rhombohedral TaSi4C5 (R3m, No. 160), neutral C vacancy defect (site 2 of 5), 40-atom simulation cell | PBEsol | average outward displacement of the defect's nearest neighbors -0.149 Å | greatest distance moved by any host atom 0.186 Å
tetragonal Ru4RhCoAl6 (P4mm, No. 99) | MACE-MPA-0 (machine-learned potential) | E_f -0.7 eV/atom
hexagonal TiMo3S8 (P-6m2, No. 187), neutral Mo vacancy defect (site 1 of 2), 36-atom simulation cell | GFN1-xTB (tight binding) | density of states N(E) averaged over approximately EF ± 0.4 eV 0.337 states/eV per atom
trigonal ScInAlN3 (P3m1, No. 156) | PET-MAD-S 1.6 (machine-learned potential) | B0 217 GPa
cubic magnesium telluride (Fm-3m, No. 225) | PBEsol | theoretical band-gap energy 0.4 eV; vs measured: MgTe (F-43m): band gap 3.5 eV (quoted in the Experimental column of Table 1)
orthorhombic Ga4AlAs5(100) (Imm2, No. 44), slab thickness = 4.0 Å | PBEsol | theoretical band-gap energy 1.6 eV; vs measured: Al0.2Ga0.8As (alloy, F-43m): band gap 1.76 eV (film, low temperature, -400 mV bias, photocurrent onset)
tetragonal WGeSi (I4mm, No. 107) | PET-MAD-S 1.6 (machine-learned potential) | elastic constant C44 153.8 GPa
tetragonal NaCuSe (P4/nmm, No. 129) | PBEsol | theoretical band-gap energy 0.0 eV